According to HISS+SOC, LaAu2Zn2 (space group I4/mmm) has a lowest ω_opt(Γ) (< 0 if imaginary) of 61.09 cm-1.

At the PET-MAD-S 1.6 (machine-learned potential) level, RaAg2Cl6 (space group Immm) shows a lowest ω_opt(Γ) (< 0 if imaginary) of 42.77 cm-1.

According to HSE06, CuAgSiSe3 (space group #4) has a crystallographic density Dx of 5.261 g/cc, a ⟨dNN⟩ of 2.351 Å, a lattice constant a of 6.936 Å, a unit-cell edge length b of 6.533 Å, a length of lattice vector c of 6.975 Å and a β angle of the conventional unit cell of 119.4 °.

According to r2SCAN, Pb2HgSnS4 (space group #25) has a crystallographic density Dx of 7.245 g/cc, a ⟨dNN⟩ of 2.834 Å, a lattice constant a of 4.092 Å, a unit-cell edge length b of 5.877 Å, a length of lattice vector c of 8.215 Å and an average distance from the Hg site to its 6 nearest neighbors of 2.848 Å.

At the PBEsol level, SrAu2Cd (space group #166) shows a resistivity–mean free path product in the basal plane of 11.03 10⁻¹⁶ Ω m², a Poisson's ratio from the Hill-averaged bulk and shear moduli of 0.312, a longitudinal wave speed cL in a polycrystal of 2.860 km/s, a vt (polycrystal) of 1.496 km/s and a Debye characteristic temperature from elastic data of 172.3 K.

At the LDA level, Nb2AuC (space group #166) (under biaxial strain of +0.5% in the (10-10) plane) shows a V/N of 14.5 Å³/atom.

According to PBEsol, TaWSi2 (space group #38) has a V/N of 14.6 Å³/atom.

At the GW (G₀W₀@r2SCAN) level, chalcopyrite-type ZnGeP2 (under biaxial strain of +1.2% in the (001) plane) shows a theoretical bandgap energy of 1.83 eV. When unstrained ZnGeP2 (I-42d) is measured, the band gap is 2.0 eV (single crystal, absorption edge and electroreflectance).